DFT results

rigid-ion Morse (force field) run on Mg4MnO5 in I4/mmm, no. 139, (001)-plane biaxial strain: -2% finished: energy relative to the unstrained structure = 8.300 meV per atom, mean in-plane normal stress in the tension-positive convention = -7.109 GPa
LDA+SOC run on rock-salt InN in Fm-3m, no. 225, (001)-plane biaxial strain: +2.4%, cell clamped out of plane (remark: doubtful) finished: DOS within ~0.2 eV of E_F = 0.034 states/eV per atom
DFT-r2SCAN run on hcp Ru in P63/mmc, +0.75% biaxial strain in the (0001) plane finished: lattice parameter a = 2.726 Å, c = 4.253 Å, mass density = 12.27 g/cm^3, mean nearest-neighbour distance = 2.646 Å, shortest bond length from Ru to its first coordination sphere = 2.646 Å, maximum first-shell bond length around ruthenium = 2.726 Å; vs measured: unstrained Ru (hcp, P63/mmc): a = 2.699, c = 4.273 Å, density 12.1 g/cm³ (298 K)
DFT-HSE06 run on ordered In0.5Al0.5As0.5P0.5 in Pm, no. 6 finished: calculated E_g^dir = 1.722 eV
MACE-MPA-0 (machine-learned potential) run on ScNbGe2 in Pmn21, no. 31, (100)-plane biaxial strain: +1.5% finished: average volume per atom = 18.0 Å3/atom
PET-MAD-S 1.6 (machine-learned potential) run on Pd4Al3Sn in R3, no. 146 finished: frequency of the lowest Γ-point optical mode (negative values denote imaginary frequencies) = 100.7 cm⁻¹
PET-OMat-S (machine-learned potential) run on Fe5NiO8 in R-3m, no. 166, (0001)-plane biaxial strain: -0.5% (remark: not the ground state) finished: average volume per atom = 11.0 Å3/atom
revPBE+D3(BJ) run on triclinic CaGe2O5, -1.5% [010] uniaxial strain finished: m_h* (harmonic average over directions) = 2.957 m_0
GLLB-SC run on hexagonal GaP finished: calculated bandgap = 2.14 eV; vs measured: GaP (P63mc): band gap 2.19 eV (nanostructure, film, 10 K, photoluminescence excitation)
MACE-MPA-0 (machine-learned potential) run on BaZrS3 in P3m1, no. 156 (remark: without LO-TO splitting) finished: highest phonon wavenumber at q = 0 (without LO–TO splitting) = 370 cm⁻¹
DFT-PBE run on ordered Cd0.2Mg0.8Se in I-4m2, no. 119 finished: calculated E_g^dir = 1.931 eV
DFT-r2SCAN run on ordered PtPdGe0.5Si1.5 in Pm, no. 6, at 15 GPa finished: lattice parameter a = 5.487 Å, cell parameter along the b axis = 3.485 Å, c = 5.947 Å, mass density = 11.10 g/cm^3, mean nearest-neighbour distance = 2.407 Å, shortest bond length from Pt to its first coordination sphere = 2.397 Å